BaCo2Ge2 (I4/mmm): theory against experiment

Lattice constant c
- calculated, DFT (PBEsol): 11.97 Å
- calculated, r2SCAN meta-GGA: 12.34 Å
- measured: 11.78 Å
- measured: 11.779 Å (X-ray diffraction)

Lattice constant a
- calculated, r2SCAN meta-GGA: 3.983 Å
- calculated, DFT (PBEsol): 3.963 Å
- measured: 4.09 Å